Relaxed structures from a DFT study of GaN (P63mc) with Y on 1.39% of the Ga sites (6.1×10²⁰ cm⁻³); periodic array of neutral dopants, at the undoped r2SCAN lattice

They can include metastable forms, forms that only their symmetry keeps from distorting, and reference structures, such as a clean host or a free molecule. Many lattices were held, and may come from another functional.

A doped cell (71 Ga, 72 N and 1 Y atoms), relaxed in r2SCAN on the undoped crystal's lattice:
144
Lattice="0 11.0292 0 -9.5516 5.5146 0 0 0 15.5533" pbc="T T T"
Ga 0 1.838 0.032
N -4.776 4.596 1.95
N -1.611 4.612 1.929
N -6.344 7.361 1.929
N -3.184 7.353 1.94
N 0 7.352 1.95
N -7.941 10.126 1.929
N -4.775 10.11 1.95
N -1.596 10.086 1.929
N -6.368 12.867 1.94
N -3.207 12.876 1.929
N -7.955 15.6 1.929
N 0 1.838 2.02
Ga -3.183 3.676 2.586
Ga 0 3.74 2.552
Ga -7.904 6.402 2.552
Ga -4.764 6.431 2.588
Ga -1.596 6.445 2.588
Ga -6.369 9.191 2.586
Ga -3.192 9.182 2.588
Ga 0 9.192 2.586
Ga -4.787 11.946 2.588
Ga -1.647 11.916 2.552
Ga -7.956 11.959 2.588
Ga -6.36 14.697 2.588
N -3.168 3.667 4.544
N 0 3.911 4.467
N -7.757 6.317 4.467
N -4.729 6.417 4.539
N -1.601 6.482 4.539
N -6.384 9.182 4.544
N -3.222 9.159 4.539
N 0 9.209 4.544
N -1.795 11.831 4.467
N -4.822 11.932 4.539
N -7.951 11.997 4.539
N -6.33 14.674 4.539
Y 0 1.838 5.125
Ga -4.763 4.588 5.181
Ga -1.608 4.661 5.179
Ga -6.303 7.334 5.179
Ga -3.184 7.353 5.195
Ga 0 7.368 5.181
Ga -4.789 10.103 5.181
Ga -1.64 10.064 5.179
Ga -7.944 10.175 5.179
Ga -3.248 12.849 5.179
Ga -6.368 12.867 5.195
Ga -7.911 15.579 5.179
N -7.955 4.595 7.138
N -4.772 4.594 7.138
N -1.59 4.6 7.138
N -6.365 7.349 7.138
N -3.184 7.353 7.147
N 0 7.357 7.138
N -7.961 10.114 7.138
N -4.779 10.108 7.138
N -1.596 10.11 7.138
N -6.368 12.867 7.147
N -3.186 12.864 7.138
N 0 1.838 7.323
Ga -6.363 3.675 7.783
Ga -3.18 3.674 7.777
Ga 0 3.697 7.825
Ga -7.942 6.423 7.825
Ga -4.773 6.43 7.783
Ga -1.591 6.438 7.783
Ga -6.372 9.189 7.777
Ga -3.188 9.19 7.783
Ga 0 9.196 7.777
Ga -4.779 11.945 7.783
Ga -1.61 11.938 7.825
Ga -7.961 11.953 7.783
N -6.367 3.676 9.734
N -3.18 3.674 9.733
N -4.775 6.433 9.734
N -1.592 6.435 9.734
N -6.371 9.189 9.733
N -3.185 9.19 9.734
N 0 9.195 9.733
N -7.96 11.95 9.734
N -4.777 11.948 9.734
N 0 3.694 9.769
N -7.945 6.425 9.769
N -1.607 11.94 9.769
Ga 0 1.838 10.365
Ga -4.774 4.594 10.367
Ga -1.596 4.601 10.386
Ga -6.361 7.354 10.386
Ga -3.184 7.353 10.367
Ga 0 7.355 10.367
Ga -7.956 10.116 10.386
Ga -4.778 10.109 10.367
Ga -1.595 10.104 10.386
Ga -6.368 12.867 10.367
Ga -3.191 12.868 10.386
Ga -7.957 15.618 10.386
N -3.185 1.838 12.335
N 0 1.838 12.326
N -7.959 4.594 12.335
N -4.776 4.595 12.317
N -1.593 4.597 12.335
N -6.366 7.353 12.335
N -3.184 7.353 12.318
N 0 7.353 12.317
N -7.959 10.111 12.335
N -4.776 10.11 12.317
N -1.592 10.109 12.335
N -6.368 12.867 12.318
Ga -1.588 0.921 12.969
Ga -6.364 3.675 12.958
Ga -3.188 3.679 12.961
Ga 0 3.672 12.969
Ga -7.964 6.436 12.969
Ga -4.772 6.431 12.958
Ga -1.591 6.438 12.958
Ga -6.364 9.193 12.961
Ga -3.188 9.189 12.958
Ga 0 9.187 12.961
Ga -4.779 11.946 12.958
Ga -7.96 11.953 12.958
N -1.589 0.921 14.928
N -6.362 3.675 14.906
N -3.188 3.679 14.907
N 0 3.673 14.928
N -7.963 6.436 14.928
N -4.772 6.43 14.906
N -1.591 6.439 14.906
N -6.363 9.193 14.907
N -3.189 9.189 14.906
N 0 9.186 14.907
N -4.78 11.945 14.906
N -7.961 11.954 14.906
Ga -1.6 4.602 15.538
Ga -6.358 7.357 15.538
Ga -3.184 7.353 15.546
Ga -7.951 10.117 15.538
Ga -1.594 10.099 15.538
Ga -6.368 12.867 15.546
Ga -3.194 12.871 15.538
Ga -7.958 15.614 15.538
Ga -4.777 4.596 15.551
Ga 0 7.352 15.551
Ga -4.775 10.111 15.551
